Simulation summary

PET-OMat-S (machine-learned potential) run on BaSrHf2O6 [P4/mmm] finished: volume = 14 Å³/atom
DFT-LDA run on Mn5CdS [P4/mmm, #123] finished: density of states within about 0.4 eV of the Fermi level = 0.802 states/eV per atom, largest spin moment on one atom = 3.529 μB
PBE0@PBE run on Ga4TeSe2S [P3m1, #156] finished: calculated band gap = 1.6 eV
SevenNet-0 (machine-learned potential) run on InGaO3 [Cm, #8], [010] axis strained uniaxially by +2% finished: energy relative to the unstrained cell = 2.457 meV/atom, uniaxial stress, positive in tension = 3.082 GPa
PBE0@PBE run on Ga2Al3P3As2 [Cm, #8], under biaxial strain of -1.5% in the (100) plane finished: calculated band gap = 2.6 eV
HSE06@PBE run on Be2InN2Cl [P-6m2, #187], lattice parameters set to Be2YN2Cl values finished: calculated smallest direct gap = 2.062 eV
DFT-LDA run on ordered Mo0.4W0.6N [P-6m2, #187] finished: density of states within about 0.2 eV of the Fermi level = 0.576 states/eV per atom
DFT (PBE) run on SbOH [Fddd, #70], under an applied pressure of 9 GPa finished: lattice constant a = 7.458 Å, lattice constant b = 7.642 Å, lattice constant c = 10.92 Å, density = 5.926 g/cm³, mean distance to the nearest neighbour = 2.074 Å, mean distance from the Sb site to its 6 nearest neighbours = 2.177 Å
DFT (PBE) run on Sb2S3, two-dimensional crystal, biaxially strained in plane by -1% finished: energy relative to the unstrained cell = 1.291 meV/atom, mean in-plane stress, positive in tension = -0.524 N/m
DFT (PBEsol) run on In3GaPAs3 [R3m], +3% uniaxial strain along [11-20] finished: volume = 26 Å³/atom
r2SCAN meta-GGA run on InS, two-dimensional crystal, lattice parameters set to InSe values finished: electron affinity = 4.8 eV
rev-vdW-DF2 run on GePbCSn [P3m1] finished: volume = 23 Å³/atom
LAK run on hexagonal MoP, +1.12% shear deformation between [1-100] and [11-20] finished: density of states within about 0.2 eV of the Fermi level = 0.373 states/eV per atom, mean Fermi velocity = 6.296 10⁵ m/s, energy relative to the unstrained cell = 0.691 meV/atom, shear stress = 1.353 GPa
HSE06@PBE run on Cd2HgTe3 [I-4m2, #119] finished: calculated band gap = 0.9 eV
SevenNet-l3i5 (machine-learned potential) run on W2CuAl5 [P4/mmm, #123], [100] axis strained uniaxially by +1.6% finished: volume = 15 Å³/atom
DFT (PBEsol) run on tetragonal PtS finished: lattice constant a = 3.474 Å, lattice constant c = 6.068 Å, density = 10.30 g/cm³, mean distance to the nearest neighbour = 2.306 Å; vs expt.: a = 3.48, c = 6.11 Å (tetragonal, X-ray diffraction), density = 10.25 g/cm³ (tetragonal, 298 K)
HSE06 hybrid DFT run on LaAuO2 [R-3m, #166] finished: calculated smallest direct gap = 3.918 eV
r2SCAN meta-GGA run on infinite-layer CaCuO2, under biaxial strain of +3.6% in the (001) plane, other dimensions fixed finished: density of states within about 0.2 eV of the Fermi level = 0.187 states/eV per atom, mean Fermi velocity = 6.430 10⁵ m/s
DFT (PBE) run on VN [P63/mmc, #194], under biaxial strain of +1.5% in the (0001) plane, other dimensions fixed finished: density of states within about 0.2 eV of the Fermi level = 0.428 states/eV per atom, energy relative to the unstrained cell = 8.563 meV/atom, mean in-plane stress, positive in tension = 10.46 GPa
DFT (PBE) run on defect chalcopyrite CdGa2Se4 [I-4, #82], under biaxial strain of -1.5% in the (001) plane finished: lattice constant a = 5.781 Å, lattice constant c = 11.16 Å, density = 5.057 g/cm³, mean distance to the nearest neighbour = 2.484 Å, shortest distance from Cd to its first shell of neighbours = 2.673 Å, longest distance from Cd to its first shell of neighbours = 2.673 Å; vs expt.: unstrained CdGa2Se4 (I-4): a = 5.743, c = 10.756 Å (structure refinement); unstrained CdGa2Se4 (thiogallate type (defect chalcopyrite), I-4): density = 5.34 g/cm³
r2SCAN meta-GGA run on HfMo [Pm-3m, #221] finished: volume = 18 Å³/atom
DFT-LDA run on ScMn5Sn2C2 [I4/mmm, #139] finished: calculated band gap = 0.0 eV
PBEsol+D3 run on GeO2 [C2/c] finished: calculated smallest direct gap = 3.271 eV; vs expt.: GeO2 (rutile, P42/mnm): band gap = 4.68 eV (10 K, optical absorption)
MACE-MPA-0 (machine-learned potential) run on LaBi3 [Pm-3m] finished: volume = 32 Å³/atom